{"compound": "Al3As2Sb", "space_group": "I-4m2, No. 119", "system": "+0.75% uniaxial strain along [001]", "method": "r²SCAN", "mean transverse strain [%]": -0.237}
{"compound": "RuTiTe", "space_group": "F-43m, No. 216", "system": "+4.5% biaxial strain in the (111) plane", "method": "rSCAN", "hole mass (harmonic mean over directions) [m_e]": 0.550, "energy relative to the unstrained cell [meV/atom]": 51.16, "mean in-plane stress, positive in tension [GPa]": 8.985}
{"compound": "LuAu2B2C", "space_group": "I4/mmm", "method": "MS2", "computed band gap [eV]": 0.0}
{"compound": "Ga6CuPt", "space_group": "P-6m2, No. 187", "method": "PBEsol", "density [g/cm³]": 8.425, "mean distance to the nearest neighbour [Å]": 2.574, "lattice constant a [Å]": 4.355, "lattice constant c [Å]": 8.122, "mean distance from the Pt site to its 11 nearest neighbours [Å]": 2.759}
{"compound": "NbTiN2", "space_group": "P3m1, No. 156", "method": "PBE", "lattice constant a [Å]": 3.207, "lattice constant c [Å]": 5.706, "density [g/cm³]": 5.517, "mean distance to the nearest neighbour [Å]": 1.976}
{"compound": "InCa", "space_group": "Pm-3m, No. 221", "method": "PBEsol", "density of states within about 0.2 eV of the Fermi level [states/eV per atom]": 0.480, "mean Fermi velocity [10⁵ m/s]": 8.803}
{"compound": "ordered AlAs0.75Sb0.25", "space_group": "Amm2, No. 38", "method": "PET-OMat-S (machine-learned potential)", "bulk modulus [GPa]": 61}
{"compound": "alpha-PbO2-type SnO2", "space_group": "Pbcn, No. 60", "method": "PET-MAD-S 1.6 (machine-learned potential)", "volume [Å³/atom]": 12, "expt.": "SnO2 (P42/mnm): volume 11.92 Å³/atom (diffraction)"}